First-principles data

* AlCN2 (P63/mmc): PET-OMAD-S (machine-learned potential) incompressibility 193 GPa
* SrAuBi (P63/mmc), +1% biaxial strain in the (10-10) plane, other dimensions held: PBE frequency of the lowest Γ-point optical mode (negative values denote imaginary frequencies) -26.36 cm^-1
* hexagonal tungsten sulfide (WS2) (P63/mmc), -2% biaxial strain in the (0001) plane: GW (G₀W₀@PBE) theoretical energy band gap 1.3 eV [experiment: unstrained WS2 (2H, P63/mmc): band gap = 1.35 eV]
* β-WC, -1% biaxial strain in the (110) plane: PBEsol calculated density 16.03 g/cm^3, mean nearest-neighbor separation 2.151 Å, smallest first-neighbour distance of tungsten 2.151 Å, maximum first-shell W–neighbour separation r_max 2.172 Å, ε⊥ (normal to the (110) plane) 0.896 % [experiment: unstrained WC (α, hexagonal, P-6m2): density = 15.7 g/cm³ (293 K)]
* orthorhombic niobium tantalum oxide (Nb3TaO8) (C222), at 8 GPa: r2SCAN (remark: doubtful: the average over energy may be far from the value at the Fermi level itself, and can even change the other way) density of electronic states g(E) within roughly 0.4 eV on either side of the Fermi level 0.167 states/eV per atom
* orthorhombic titanium iridium oxide (TiIrO4) (Cmmm), +3.6% shear strain between [010] and [100]: PBE mean nearest-neighbor separation 1.989 Å, smallest first-neighbour distance of oxygen 1.987 Å, maximum first-shell O–neighbour separation r_max 2.000 Å
* trigonal indium aluminum arsenide (InAl2As3) (P3m1), -3% biaxial strain in the (0001) plane: r2SCAN volume per atom 24 Å³/atom
* monoclinic GeSnO2 (P21/m): LDA formation energy -1.3 eV per atom
* trigonal Mo2S3Se (P3m1), -0.5% uniaxial strain along [1-100]: PBE+D3(BJ) mean transverse normal strain 0.091 %
* rhombohedral AlAgOSe (R3m): PBE+D3(BJ) formation energy -1.0 eV per atom
* orthorhombic Fe-Pt-Pd-Ni compound FePtPdNi (Pmmm), +1.5% biaxial strain in the (010) plane, other dimensions held: LDA theoretical energy band gap 0.0 eV
* CaCu5-type SrCu5 (P6/mmm), -3% biaxial strain in the (0001) plane: PBEsol (remark: doubtful) elastic strain energy 10.37 meV atom⁻¹
* tetragonal strontium hafnium lead oxide (Sr2HfPbO6) (I4/m): r2SCAN (remark: doubtful) hole effective mass (harmonic mean over directions) 1.391 m₀
* trigonal WNb6C2P5 (P3m1): PET-OMAD-S (machine-learned potential) (remark: without LO-TO splitting) top zone-centre optical mode 568 cm^-1
* Ge2CO2, two-dimensional structure, -1.5% biaxial strain in its plane: PET-MAD-S 1.6 (machine-learned potential) elastic strain energy 5.009 meV atom⁻¹, average in-plane stress (tensile positive) -2.865 N/m
* rock-salt PbSe (Fm-3m), +1.6% biaxial strain in the (110) plane: PBEsol calculated density 8.213 g/cm^3, mean nearest-neighbor separation 3.056 Å, smallest first-neighbour distance of selenium 3.056 Å, maximum first-shell Se–neighbour separation r_max 3.098 Å, ε⊥ (normal to the (110) plane) -1.167 % [experiment: unstrained PbSe (rock salt, Fm-3m): density = 8.26 g/cm³]
* orthorhombic lanthanum titanium oxide (La2Ti2O7) (Cmc21), -0.5% biaxial strain in the (010) plane: HSEsol theoretical energy band gap 4.3 eV [experiment: unstrained La2Ti2O7 (P21): optical gap = 4.0 eV]
* La8N4S3Se3 (Pm), -1.5% biaxial strain in the (001) plane: PBE+D4 theoretical energy band gap 0.8 eV
* orthorhombic Ru-Co-Pt-Ni compound RuCoPtNi (Pmm2): PBE density of electronic states g(E) within roughly 0.2 eV on either side of the Fermi level 1.230 states/eV per atom, mean magnitude of the group velocity on the Fermi surface 2.716 10⁵ m/s, electron spin polarization in an energy window around EF -9.73 %, highest spin magnetic moment among all atomic sites 1.126 μB
* trigonal Zn-Al compound ZnAl2 (P-3m1), -1% biaxial strain in the (0001) plane: PBE (remark: doubtful: the k-mesh, or the interpolation on it, may be too coarse; without LO-TO splitting) top zone-centre optical mode 267 cm^-1
* orthorhombic cadmium tin selenide (CdSn5Se6) (Cmm2): LDA formation energy -0.2 eV per atom
* tetragonal lanthanum bismuth nickel oxide (La2BiNiO6) (P4/mmm): MACE-MPA-0 (machine-learned potential) (remark: without LO-TO splitting) top zone-centre optical mode 674 cm^-1
* monoclinic tin silicide (SnSi7) (Cm), +4.5% uniaxial strain along [100], other dimensions held: GFN1-xTB (tight binding) elastic strain energy 18.90 meV atom⁻¹, uniaxial tensile stress (negative in compression) 5.532 GPa
* trigonal MoWS3Te (P3m1), -1.5% biaxial strain in the (0001) plane: r2SCAN theoretical minimum direct band gap 1.087 eV